We ran PBE0 on SnGe2Si3N8 in Pm and found that its computed largest E_g near the Fermi energy is 4.495 eV and its computed HOMO-LUMO energy gap ΔE_HL is 4.495 eV.

We ran DFT (LDA) on the Vac_Zn⁰ defect in Cd2Zn2SeTe3 in Pmm2 (32-atom supercell) and found that its computed largest E_g near the Fermi energy is 0.630 eV and its computed HOMO-LUMO energy gap ΔE_HL is 0.000 eV.

When the Bi_Hf defect (site 1 of 2) in ordered Hf0.75Zr0.25O2 in Pmm2 (1/6 substitution) is calculated with DFT-HSE06, the computed largest E_g near the Fermi energy is 3.715 eV, the computed HOMO-LUMO energy gap ΔE_HL is 0.920 eV, the total spin magnetic moment of the cell is 1 μ_B and the largest single-site spin moment (m_max) is 0.144 μ_B.

When Bi substituting for Si in Ni2SiO4 in Fd-3m (1 in 4) is calculated with MS2, the computed largest E_g near the Fermi energy is 0.655 eV and the computed HOMO-LUMO energy gap ΔE_HL is 0.000 eV.

We ran DFT-PBE on the Vac_O⁰ defect (site 2 of 4) in ordered Hf0.5Zr0.5O2 in Pc (24-atom supercell) and found that its computed largest E_g near the Fermi energy is 2.579 eV and its computed HOMO-LUMO energy gap ΔE_HL is 1.002 eV.

We ran DFT-PBE on the Cu_i⁰ defect in ordered Na0.75Li0.25I in P-43m (32-atom supercell) and found that its computed largest E_g near the Fermi energy is 1.621 eV and its computed HOMO-LUMO energy gap ΔE_HL is 0.170 eV.

When the aluminum indium gallium nitride Al3InGa2N6 in P1 is calculated with HSEsol, the computed largest E_g near the Fermi energy is 3.409 eV and the computed HOMO-LUMO energy gap ΔE_HL is 3.409 eV.

We ran DFT-PBEsol on the yttrium gold oxide YAuO2 in P63/mmc (ε_biaxial = -1.5%, strain plane (0001)) and found that its computed largest E_g near the Fermi energy is 2.557 eV and its computed HOMO-LUMO energy gap ΔE_HL is 2.557 eV.

When Li2TaSbO6 in R3 is calculated with DFT-PBEsol, the computed largest E_g near the Fermi energy is 3.118 eV and the computed HOMO-LUMO energy gap ΔE_HL is 3.118 eV.

When Al3As2Sb in P3m1 is calculated with LAK, the computed largest E_g near the Fermi energy is 1.304 eV and the computed HOMO-LUMO energy gap ΔE_HL is 1.304 eV.

We ran DFT-r2SCAN on spinel magnesium indate and found that its computed largest E_g near the Fermi energy is 2.599 eV and its computed HOMO-LUMO energy gap ΔE_HL is 2.599 eV.

We ran HSE06@PBE on MgHgI4 in P21/m and found that its computed largest E_g near the Fermi energy is 2.517 eV and its computed HOMO-LUMO energy gap ΔE_HL is 2.517 eV.

When the C_N defect (site 6 of 6) in indium gallium nitride InGa5N6 in Pm (8.33% C substitution) is calculated with DFT-PBE, the computed largest E_g near the Fermi energy is 0.821 eV and the computed HOMO-LUMO energy gap ΔE_HL is 0.000 eV.

We ran AM05 on the Te_i⁰ defect in ordered MgS0.5Te0.5 in P3m1 (32-atom supercell) and found that its computed largest E_g near the Fermi energy is 1.467 eV and its computed HOMO-LUMO energy gap ΔE_HL is 1.467 eV.

When a neutral N vacancy (site 1 of 2) in BN in P-6m2 (36-atom cell) is calculated with r²SCANh, the computed largest E_g near the Fermi energy is 2.785 eV, the computed HOMO-LUMO energy gap ΔE_HL is 0.959 eV, the total spin magnetic moment of the cell is 1 μ_B and the largest single-site spin moment (m_max) is 0.103 μ_B. Experimentally, undoped BN (P-6m2) has an optical gap of 6.04 eV (deep-UV cryogenic micro-photoluminescence of the exciton).

We ran DFT-HSE06 on the Vac_Cd⁰ defect (site 1 of 2) in cadmium titanium tin oxide Cd2TiSnO6 in R3 (40-atom supercell) and found that its computed largest E_g near the Fermi energy is 2.715 eV, its computed HOMO-LUMO energy gap ΔE_HL is 0.238 eV, its total spin magnetic moment of the cell is 2 μ_B and its largest single-site spin moment (m_max) is 0.432 μ_B.

We ran DFT-r2SCAN on MgCdZn4O6 in P3m1 and found that its computed largest E_g near the Fermi energy is 0.700 eV and its computed HOMO-LUMO energy gap ΔE_HL is 0.700 eV.

When the Vac_N⁰ defect (site 3 of 4) in ordered In0.25Al0.75N in P3m1 (32-atom supercell) is calculated with HSE06+D4, the computed largest E_g near the Fermi energy is 2.146 eV, the computed HOMO-LUMO energy gap ΔE_HL is 0.000 eV, the total spin magnetic moment of the cell is 1 μ_B and the largest single-site spin moment (m_max) is 0.023 μ_B.

When Se substituting for S (next to 3 Hf) in HfSnS4 in P-3m1 (1 in 16) is calculated with PBE0, the computed largest E_g near the Fermi energy is 2.309 eV and the computed HOMO-LUMO energy gap ΔE_HL is 2.309 eV.

When the S_Se⁰ defect (site 2 of 3) in ordered SnS0.5Se1.5 in P-1 (24-atom supercell) is calculated with PBE+D3(BJ), the computed largest E_g near the Fermi energy is 0.583 eV and the computed HOMO-LUMO energy gap ΔE_HL is 0.583 eV.

We ran HSE06@PBE on ditantalum pentoxide in Cmmm and found that its computed largest E_g near the Fermi energy is 3.943 eV and its computed HOMO-LUMO energy gap ΔE_HL is 3.943 eV. In experiments on Ta2O5 (phase not stated), the band gap is 3.9 eV.

We ran HSE06@PBE on a neutral O interstitial in PbFCl-type CaFBr in P4/nmm (24-atom cell) and found that its computed largest E_g near the Fermi energy is 4.100 eV and its computed HOMO-LUMO energy gap ΔE_HL is 4.100 eV.

We ran BLYP on the Au_Ni defect in sodium nickel oxide Na2NiO2 in C2/m (1/7 substitution) (remark: doubtful) and found that its computed largest E_g near the Fermi energy is 0.314 eV.

When a neutral Sn vacancy in zinc-blende SnC in F-43m (32-atom cell) is calculated with DFT-HSE06, the computed largest E_g near the Fermi energy is 0.462 eV, the computed HOMO-LUMO energy gap ΔE_HL is 0.413 eV and the largest single-site spin moment (m_max) is 0.421 μ_B.